Computed values

lanthanum titanium trioxide (LaTiO$_3$) (space group P$\bar{3}$m1)
functional: PBE
cell volume per atom: 13 Å³ per atom
lab value: LaTiO3 (Pm-3m): volume 12.05 Å³/atom (diffraction)

InGaTe$_2$ (space group P$\bar{6}$m2)
functional: vdW-DF-cx
cell volume per atom: 33 Å³ per atom

GeBi3GaSe7 (space group P3m1)
functional: r2SCAN+rVV10
theoretical bandgap: 0.3 eV

InGaAlP$_3$ (space group P3m1)
functional: PET-OMAD-S (machine-learned potential)
formation enthalpy: -0.4 eV/atom

AlBAs$_2$ (space group P$\bar{6}$m2)
functional: PBE+D3(BJ)
crystal density: 3.714 g/cc
average nearest-neighbor distance: 2.196 Å
lattice constant a: 3.803 Å
average distance from the As site to its 3 nearest neighbors: 2.196 Å

scandium orthotantalate (ScTaO$_4$) (space group P$\bar{4}$m2)
functional: PBE
remark: without LO-TO splitting
highest phonon wavenumber at q = 0 (without LO–TO splitting): 665 1/cm

scheelite-type thorium orthogermanate, (001) plane strained biaxially by +1.5%
functional: PBEsol
remark: without LO-TO splitting
highest phonon wavenumber at q = 0 (without LO–TO splitting): 733 1/cm

VSi (space group Cmmm)
functional: MACE-MPA-0 (machine-learned potential)
cell volume per atom: 13 Å³ per atom

InGaAlSb3 (space group P3m1)
functional: PET-OMAD-S (machine-learned potential)
formation enthalpy: -0.1 eV/atom

In4TeSeS2, isolated sheet
functional: B3LYP+D3(BJ)-ATM
remark: doubtful
IP: 6.3 eV

Ba$_2$TiSnO$_6$ (space group P4/mmm), +2% uniaxial strain parallel to [100]
functional: PBEsol
harmonic mean of the directional hole effective masses: 1.067 m_e
E(ε) − E(0): 4.159 meV/atom
uniaxial stress (tension positive): 5.101 GPa

cubic perovskite caesium cadmium fluoride
functional: SevenNet-0 (machine-learned potential)
remark: without LO-TO splitting
highest phonon wavenumber at q = 0 (without LO–TO splitting): 325 1/cm

zirconium titanate (ZrTiO$_4$) (space group Pmn2$_1$), (001) plane strained biaxially by -0.5%
functional: PBE
lattice constant a: 3.126 Å
length of lattice vector b: 9.493 Å
lattice constant c: 4.785 Å
crystal density: 4.751 g/cc
average nearest-neighbor distance: 2.002 Å
shortest Ti–X distance (X in the first shell): 1.932 Å
lab value: unstrained ZrTiO4 (orthorhombic, Pbcn): density 5.15 g/cm³ (theoretical density from unit cell)

SrFeCO$_2$ (space group P4/mmm), spin polarisation off
functional: PBE
density of states N(E) averaged over approximately E$_F$ ± 0.4 eV: 0.848 states/eV per atom
energy difference E − E(FM start): 345.1 meV per Fe atom

C15 ZrZn2 (space group Fd-3m), -3% uniaxial strain along [001]
functional: PBEsol
crystal density: 7.781 g/cc
average nearest-neighbor distance: 2.676 Å
shortest Zr–X distance (X in the first shell): 2.944 Å
maximum first-shell bond length around zirconium: 3.135 Å
lab value: unstrained ZrZn2 (cubic, Fd-3m): density 7.16 g/cm³

scandium oxide chloride (ScOCl) (space group P4/nmm)
functional: PBEsol
remark: without LO-TO splitting
highest phonon wavenumber at q = 0 (without LO–TO splitting): 620 1/cm